First-principles data

crystal, space group, system, functional, remark, result, observed
Sb2SSeTe, -, "two-dimensional crystal, biaxially strained in plane by +4.5%", HSE06@PBE, doubtful, ionization potential 5.57 eV, -
W2PtNi, Pmmm, under biaxial strain of +1.5% in the (001) plane, r2SCAN meta-GGA, doubtful, energy relative to the unstrained cell 12.29 meV/atom, -
ZnFeNiO4, Imma, under biaxial strain of +1% in the (100) plane, CHGNet 0.3.0 (machine-learned potential), -, volume 10.8 Å³ per atom, -
PbAlAsSe, P4/mmm, -, DFT (PBE), -, density 6.584 g/cm³; mean distance to the nearest neighbour 2.878 Å; lattice constant a 4.124 Å; lattice constant c 5.756 Å; mean distance from the Pb site to its 6 nearest neighbours 2.903 Å, -
Zr2NbCN2, Cm, ordered Cm structure with 67% unlike-atom pairs, MACE-MPA-0 (machine-learned potential), -, bulk modulus 234 GPa, -
LiBeP, P4/nmm, +1.5% biaxial (001) strain at constant perpendicular cell length, r2SCAN meta-GGA, -, calculated band gap 1.52 eV, -
ordered Mo0.5W0.5Se2, P-6m2, -, rev-vdW-DF2, -, formation energy -0.62 eV per atom, -
FeNiB2, Amm2, -0.75% uniaxial strain along [100], PET-OMat-S (machine-learned potential), -, "energy relative to the unstrained cell 0.382 meV/atom; uniaxial stress, positive in tension -2.046 GPa", -
K2TeBr6, Fm-3m, at 2 GPa, DFT (PBE), -, volume 32.1 Å³ per atom, K2TeBr6 (P21/c) at ambient pressure: volume = 33.61 Å³/atom (diffraction)
Ga3NPAs, P3m1, -, DFT-LDA, -, volume 17.6 Å³ per atom, -
PbTe, Cmcm, -, r2SCAN meta-GGA, -, calculated smallest direct gap 1.300 eV, "PbTe (rocksalt, Fm-3m): smallest direct gap = 0.32 eV (300 K)"
WC-type VN, P-6m2, -, DFT (PBEsol), -, mean Fermi velocity 2.449 10⁵ m/s, -
2H-PbI2, -, -2.25% biaxial (0001) strain at constant perpendicular cell length, PBE0, -, calculated band gap 3.44 eV, unstrained PbI2 (P-3m1): band gap = 2.5 eV
AgAlTe2, R-3m, -, DFT (PBE), -, lowest optical phonon at the zone centre (negative if imaginary) 48.92 cm⁻¹, -
LuCo2F8, I-42m, -, r2SCAN meta-GGA, -, net magnetic moment 0.00 μB per atom, -
ScGa3O6, P-3m1, -, DFT-LDA, doubtful, hole mass (harmonic mean over directions) 0.688 m_e, -
Cr3Ge, Pm-3n, -, DFT (PBEsol), -, density 8.182 g/cm³; mean distance to the nearest neighbour 2.330 Å; lattice constant a 4.527 Å; shortest distance from Cr to another atom 2.264 Å, "density = 7.68 g/cm³ (cubic, theoretical), a = 4.623 Å (β-W type)"
Ge4Si, C2/m, -, GFN1-xTB (tight binding), -, calculated band gap 0.20 eV, "Ge0.8Si0.2 (diamond, random alloy, Fd-3m): band gap = 0.85 eV (300 K)"
white tin (Sn), -, under biaxial strain of +1% in the (001) plane, GFN1-xTB (tight binding), without LO-TO splitting, highest zone-center phonon frequency 201 cm⁻¹, "unstrained Sn (β-Sn, I41/amd): highest zone-centre phonon = 132.5 cm⁻¹ (Γ5 mode, neutron scattering)"
K2BiSbF12, Cmmm, "+3% [100] uniaxial strain, lateral dimensions fixed", PBE+D3(BJ), -, calculated smallest direct gap 3.361 eV, -
defect chalcopyrite HgGa2Se4, -, under biaxial strain of +1% in the (001) plane, PET-MAD-S 1.6 (machine-learned potential), -, "energy relative to the unstrained cell 0.687 meV/atom; mean in-plane stress, positive in tension 0.419 GPa", -
ordered Mg0.25Zn0.75O, P-4m2, +1.5% uniaxial deformation along [110], DFT (PBEsol), -, "energy relative to the unstrained cell 0.484 meV/atom; uniaxial stress, positive in tension 0.924 GPa", -
Li3PS2Se2, P21, -, DFT (PBE), -, calculated band gap 1.81 eV, -
LiCaN, Pnma, under biaxial strain of -1% in the (001) plane, vdW-DF, -, "energy relative to the unstrained cell 1.306 meV/atom; mean in-plane stress, positive in tension -1.420 GPa", -